DFT results

zincospiroffite (Zn2Te3O8), (001)-oriented surface, film thickness 17.3 Å
functional: PBEsol
IP: 5.9 eV

Pd2Ni5 [C2/m], (100) surface, 4.2 Å film
functional: LDA
surface energy σ: 2.5 J/m2

Al2Ga2SbAs3 [Cmm2]
functional: PBEsol
empirically estimated Vickers hardness: 5.673 GPa
polycrystalline longitudinal sound velocity: 5.004 km s⁻¹
aggregate shear-wave velocity VS: 2.853 km s⁻¹
Debye temperature (elastic): 326.0 K

PdSe2 [Pa-3], neutral Se-on-Pd antisite, 24-atom cell, Pd-rich
functional: PET-MAD-S 1.6 (machine-learned potential)
formation energy: 2.8 eV

ordered Ta0.5Nb0.5N [Imm2, No. 44], (100)-oriented surface, film thickness 8.8 Å
functional: LDA
remark: doubtful: it includes the strain energy of another functional's geometry
surface energy σ: 3.5 J/m2

Cd3SSeTe [P3m1], neutral Te vacancy (site 2 of 2), 36-atom cell, from the pure elements
functional: vdW-DF
remark: doubtful: it includes the strain energy of another functional's geometry
formation energy: 1.0 eV

GaAs (gallium monoarsenide) [P3m1, No. 156], iron at the gallium position, site fraction 1/18
functional: PBE
remark: doubtful: the moment doesn't fit the electron count, so bands are partly filled on this k-mesh
M_tot per cell: 4.257 μB
largest local magnetic moment (spin contribution): 3.084 μB

GeBiInTe4 [R3m, No. 160]
functional: PBE
calculated electronic band gap: 0.0 eV

AgCuAl2 [P-6m2], (11-20) surface, 8.5 Å film
functional: PBEsol
surface energy σ: 1.1 J/m2

CuInP2Se6 [P-31c]
functional: PBE+D3(BJ)
a-axis lattice constant: 6.353 Å
c-axis lattice parameter: 12.96 Å
mass density: 5.237 g/cm3
average nearest-neighbor distance ⟨dNN⟩: 2.313 Å
average spacing between neighboring layers: 6.478 Å
expt.: a = 6.395 Å (trigonal)

alpha-cristobalite SiO2 [P41212]
functional: r²SCAN+D3(BJ)
calculated Eg^dir: 6.178 eV
expt.: SiO2 (P42/mnm): optical gap 8.75 eV (single crystal, 290 K, optical absorption threshold)

ordered Ge0.4Si0.6 [C2/m, No. 12], (001)-oriented surface, film thickness: 10.6 Å, termination: H
functional: PBEsol
slab thickness between the outermost non-H nuclei: 9.815 Å
minimum interatomic distance excluding H atoms: 2.347 Å

ordered Hf0.5Ti0.5O2 [C2/m, No. 12], (100)-oriented surface, film thickness 10.1 Å
functional: PBEsol
surface energy σ: 1.0 J/m2

Ti2CN [P-3m1], (10-10) surface, 10.4 Å film
functional: AM05
WF: 2.9 eV

SnGe3 [P63mc], neutral Sn vacancy, 32-atom cell, Sn-rich
functional: PBE
formation energy: 2.1 eV

Cd3F2Br2Cl2 [Fmmm, No. 69]
functional: PBE
formation energy referenced to the I4/mmm phases of Cd3F2Br4 and Cd3F2Cl4: -0.846 meV atom⁻¹

CsAlBr4 (cesium aluminum bromide) [Pnma, No. 62], neutral bromine vacancy defect (site 2 of 3), 24-atom supercell
functional: HSE06
calculated largest spacing between adjacent energy levels near the Fermi level: 2.412 eV
calculated ε(lowest unoccupied) − ε(highest occupied): 2.060 eV
M_tot per cell: 1 μB
largest local magnetic moment (spin contribution): 0.225 μB

BiFe2AlO6 [R3, No. 146], tin at the iron position (site 1 of 2), site fraction 1/8
functional: r2SCAN
M_tot per cell: 4.042 μB
largest local magnetic moment (spin contribution): 3.979 μB

ordered Sr0.5Ca0.5S0.5Te0.5 [R3m, No. 160], (11-20)-oriented surface, film thickness 8.8 Å
functional: PBE0@PBE
calculated electronic band gap: 3.5 eV

In5AlAs6 [Pmm2, No. 25]
functional: PET-OMat-S (machine-learned potential)
E_f: -0.3 eV per atom

Sn2GeSeTe2 [P3m1]
functional: PET-OMat-S (machine-learned potential)
lowest zone-center optical phonon frequency (negative if imaginary): 43.40 1/cm

ordered BiSbSe1.5Te1.5 [Cm, No. 8], (010)-oriented surface, film thickness 8.4 Å
functional: LDA
remark: doubtful: it includes the strain energy of another functional's geometry
surface energy σ: 0.4 J/m2

MoReS2Te2 [Imm2, No. 44], antimony at the sulfur position (next to 2 Mo and 1 Re), doped with 25% antimony
functional: r2SCAN
mean density of states in a window of roughly ±0.4 eV centred on EF: 0.492 states/eV per atom

Ga6TeSe5, two-dimensional crystal
functional: PET-OMat-S (machine-learned potential)
E_f: -0.5 eV per atom

ordered SrHf0.25Zr0.75O3 [P4/m, No. 83]
functional: SevenNet-0 (machine-learned potential)
formation energy referenced to the I4/mcm phases of SrHfO3 and SrZrO3: -0.113 meV atom⁻¹

MoRu2IrO8 [Pm, No. 6]
functional: LDA
remark: doubtful: it includes the strain energy of another functional's geometry
E_f: -1.5 eV per atom

C49 HfSi2 [Cmcm], Zr substituting for Hf, 25% Zr
functional: PBE
mean density of states in a window of roughly ±0.4 eV centred on EF: 0.244 states/eV per atom

ScTaRu2Si2 [Pmn2_1, No. 31], neutral ruthenium-on-tantalum antisite defect, 24-atom supercell
functional: PBE
average outward displacement of the defect's nearest neighbors: -0.027 Å
largest host-atom relaxation distance: 0.215 Å

In2Ga4AsSb5 [Pm], Sn substituting for Sb (site 4 of 5), 20% Sn
functional: LDA
mean density of states in a window of roughly ±0.4 eV centred on EF: 0.167 states/eV per atom

TaNb2BiO10 [Amm2, No. 38], molybdenum at the niobium position (site 1 of 2), site fraction 1/4
functional: PBE
a-axis lattice constant: 7.228 Å
unit-cell parameter b: 7.359 Å
c-axis lattice parameter: 9.611 Å
mean dopant-site bond length (CN = 5): 1.864 Å
relative variation of the volume per atom: 0.818 %

MoGeC2 [P3m1, No. 156], (11-20)-oriented surface, film thickness 4.8 Å
functional: r2SCAN
remark: doubtful: it includes the strain energy of another functional's geometry
surface energy σ: 1.8 J/m2

PbGe [F-43m, No. 216]
functional: PBEsol
volume: 32 A^3/atom